{"formula": "BAlP2", "sg": "P3m1", "xc": "PBEsol", "cell volume per atom [Å^3/atom]": 15.8}
{"formula": "rock-salt BaS", "sg": "Fm-3m", "xc": "LDA", "cell volume per atom [Å^3/atom]": 31.0, "expt.": "volume = 32.58 Å³/atom (diffraction)"}
{"formula": "In₂SbP", "sg": "P4̄m2", "xc": "SCAN", "cell volume per atom [Å^3/atom]": 29.9}
{"formula": "α-Sn", "sg": "Fd-3m", "case": "+2.25% biaxial strain in the (110) plane", "xc": "r2SCAN", "cell volume per atom [Å^3/atom]": 36.5, "expt.": "unstrained Sn (Fd-3m): volume = 34.19 Å³/atom (diffraction)"}
{"formula": "wurtzite AlN", "sg": "P63mc", "case": "-1% biaxial strain in the (0001) plane", "xc": "PBE", "cell volume per atom [Å^3/atom]": 10.5, "expt.": "unstrained AlN (P63mc): volume = 10.43 Å³/atom (diffraction)"}
{"formula": "Ti₂AlB", "sg": "P6₃/mmc", "xc": "MACE-MPA-0 (machine-learned potential)", "cell volume per atom [Å^3/atom]": 14.6}
{"formula": "In3BP4", "sg": "P-43m", "xc": "PBEsol", "cell volume per atom [Å^3/atom]": 21.2}
{"formula": "MgZnO₂", "sg": "R3m", "xc": "r2SCAN", "cell volume per atom [Å^3/atom]": 11.8}
{"formula": "ScAuGe", "sg": "P6₃mc", "case": "at 10 GPa", "xc": "WC", "cell volume per atom [Å^3/atom]": 16.9, "expt.": "ScAuGe (P63mc) at ambient pressure: volume = 18.34 Å³/atom (diffraction)"}
{"formula": "L11 NiCu", "sg": "R3̄m", "xc": "EAM (force field)", "cell volume per atom [Å^3/atom]": 11.3}
{"formula": "3R-silver indium oxide", "case": "+1% biaxial strain in the (0001) plane", "xc": "PBEsol", "cell volume per atom [Å^3/atom]": 14.8, "expt.": "unstrained AgInO2 (R-3m): volume = 14.63 Å³/atom (diffraction)"}
{"formula": "Na2O", "sg": "Fm-3m", "case": "at 2.5 GPa", "xc": "PET-OMAD-S (machine-learned potential)", "cell volume per atom [Å^3/atom]": 13.5, "expt.": "Na2O (Fm-3m) at ambient pressure: volume = 14.25 Å³/atom (diffraction)"}
{"formula": "6H-carborundum", "xc": "PBE+D3(BJ)", "cell volume per atom [Å^3/atom]": 10.3, "expt.": "volume = 10.36 Å³/atom (6-layer polytype, diffraction)"}
{"formula": "GaBAs₂", "sg": "P4̄m2", "case": "-2% biaxial strain in the (001) plane", "xc": "PET-MAD-S 1.6 (machine-learned potential)", "cell volume per atom [Å^3/atom]": 17.4}
{"formula": "alpha′-Ag₃In", "case": "-1.5% biaxial strain in the (001) plane", "xc": "PBEsol", "remark": "doubtful: the k-mesh, or the interpolation on it, may be too coarse", "cell volume per atom [Å^3/atom]": 17.7, "expt.": "unstrained Ag3In (Pm-3m): volume = 17.79 Å³/atom (diffraction)"}
{"formula": "Ga₂AlP₂N", "sg": "Cm", "xc": "vdW-DF", "cell volume per atom [Å^3/atom]": 18.2}
{"formula": "MgGeAs2", "sg": "R-3m", "xc": "r2SCAN", "cell volume per atom [Å^3/atom]": 19.9}
{"formula": "Ti₂CuAl", "sg": "I4/mmm", "xc": "r2SCAN", "cell volume per atom [Å^3/atom]": 15.0}
{"formula": "PdMg", "sg": "P4/mmm", "xc": "AM05", "remark": "doubtful: it relaxed to a cell whose proportions differ from the given one's by over 8%", "cell volume per atom [Å^3/atom]": 15.7, "expt.": "PdMg (Pm-3m): volume = 15.19 Å³/atom (diffraction)"}
{"formula": "fcc niobium dihydride", "case": "-1.2% uniaxial strain along [001]", "xc": "PBEsol", "cell volume per atom [Å^3/atom]": 7.7, "expt.": "unstrained NbH2 (Fm-3m): volume = 7.92 Å³/atom (diffraction)"}
{"formula": "cobalt ditelluride", "sg": "Pnnm", "xc": "PBEsol", "cell volume per atom [Å^3/atom]": 21.2, "expt.": "volume = 21.60 Å³/atom (diffraction)"}
{"formula": "cubic BAs", "sg": "F-43m", "case": "+1.5% uniaxial strain along [111]", "xc": "PBEsol", "cell volume per atom [Å^3/atom]": 13.7, "expt.": "unstrained BAs (F-43m): volume = 13.63 Å³/atom (diffraction)"}
{"formula": "lanthanum aluminum germanide", "sg": "I4₁md", "case": "+1.2% biaxial strain in the (001) plane", "xc": "r2SCAN", "cell volume per atom [Å^3/atom]": 24.0, "expt.": "unstrained LaAlGe (I41md): volume = 23.23 Å³/atom (diffraction)"}
{"formula": "calcite calcium carbonate", "sg": "R3̄c", "xc": "optB88-vdW", "cell volume per atom [Å^3/atom]": 12.4, "expt.": "volume = 12.29 Å³/atom (298 K, diffraction)"}